compound & symmetry & functional & volume [Å³/atom] & experiment \\
\hline
CaCuAs & P63/mmc & r2SCAN & 20 & - \\
Na2SrV3O9 & P21/c & r²SCAN+U & 13 & volume 13.54 Å³/atom (diffraction) \\
Ca4MgRu & C2/c & r2SCAN & 31 & - \\
ScTa3Fe8 & R3m & r2SCAN & 14 & - \\
ZrFe4Sb & F-43m & r2SCAN & 15 & - \\
Ba2CdThTe5 & Cmc21 & r²SCAN+rVV10 & 37 & - \\
CaY2Ni4In2 & C2/m & r2SCAN & 20 & - \\
MoTeSe & P-6m2 & r²SCAN+rVV10 & 23 & - \\
LaAu4In2 & I4/mmm & r2SCAN & 21 & - \\
C5H6N2O4 & C2/c & r²SCAN+rVV10 & 9 & volume 9.96 Å³/atom (diffraction) \\
CdNiF5 & C2/c & r²SCAN+U & 13 & - \\
La4CuTe3 & P2/c & r²SCAN+rVV10 & 32 & - \\
Ce2CuScS5 & Cmc21 & r2SCAN & 21 & - \\
Ca2InGa & P4/mmm & r2SCAN & 26 & - \\
Zr4PdAg & Cmmm & r2SCAN & 21 & - \\
SrYCoO4 & Aem2 & r²SCAN+U & 12 & - \\
Th4Sb3N4 & Amm2 & r2SCAN & 23 & - \\
RuRhAlSi & F-43m & r2SCAN & 13 & - \\
Fr2AgGaF6 & Fm-3m & r2SCAN & 18 & - \\
LiCe2TiO6 & P21/c & r²SCAN+U & 12 & - \\
SrTeSe2 & Pm & r²SCAN+rVV10 & 30 & - \\
K3Mo(PO4)2 & P-3m1 & r²SCAN+U & 14 & - \\
Li2PbO2 & P-1 & r2SCAN & 14 & - \\
trivanadium heptoxide & I4/mmm & r²SCAN+U & 12 & - \\